Calculated properties

LiCu2 [P6/mmm] by DFT-PBE → mean atomic volume 12.7 Å^3/atom
alpha-Si3N4 by GFN1-xTB (tight binding) → mean atomic volume 11.4 Å^3/atom; vs experiment: volume = 10.49 Å³/atom (diffraction)
delafossite CuInO2, biaxially strained by -1% in the (10-10) plane by DFT-PBEsol → mean atomic volume 13.6 Å^3/atom; vs experiment: unstrained CuInO2 (R-3m): volume = 13.60 Å³/atom (diffraction)
chalcopyrite CuAlS2 [I-42d] by PET-OMAD-S (machine-learned potential) → mean atomic volume 18.0 Å^3/atom; vs experiment: volume = 18.57 Å³/atom (diffraction)
GeBiSbTe4 [R3m], biaxially strained by -1.6% in the (0001) plane by rVV10 → mean atomic volume 32.1 Å^3/atom
TaSbO5 [Pm], biaxially strained by -1.5% in the (001) plane by DFT-PBEsol → mean atomic volume 13.5 Å^3/atom
Ge3Sc2Se3Te3 [C2/m], at 1.5 gigapascals by DFT-r2SCAN → mean atomic volume 25.3 Å^3/atom
ordered FeSn0.25Si0.75 [R3] by DFT-PBEsol → mean atomic volume 12.1 Å^3/atom